tetragonal KLiHI in P4mm, +3% biaxial (100) strain at constant perpendicular cell length by GGA-PBE -> average nearest-neighbor distance ⟨d_NN⟩ 2.434 Å, minimum first-shell distance around K 2.968 Å, distance from potassium to the furthest atom in its first coordination sphere 2.968 Å
hexagonal Sm₂VW₃ in P6₃/mmc by GGA-PBE -> ΔE_f 0.29 eV per atom
tetragonal Cd₅S₃Se₂ in I-4m2 by HSE06 -> calculated energy band gap 1.86 eV
cubic perovskite PbSnO3 in Pm-3m by TASK -> m_e* 0.26 m_0
rhombohedral HfTiO₄ in R-3m by MACE-MPA-0 (machine-learned potential) -> ΔE_f -3.29 eV per atom [experiment: HfTiO4 (orthorhombic alpha-PbO2 type, disordered, Pbcn): formation enthalpy -2034 kJ/mol (powder, 298 K, oxide-melt solution calorimetry with tabulated oxide enthalpies)]
cubic Fe in Fm-3m by GGA-PBE (remark: doubtful) -> N(E) within ~0.2 eV of E_F 1.698 states/eV per atom, average electron speed at the Fermi level 3.600 10⁵ m/s
orthorhombic SnO₂ in Pbca by GGA-PBE -> calculated minimum direct band gap 1.093 eV [experiment: SnO2 (P42/mnm): band gap 3.6 eV (300 K, optical)]
tetragonal ThCu₂Sn₂ in P4/nmm by r²SCAN -> volume 20.8 Å³ per atom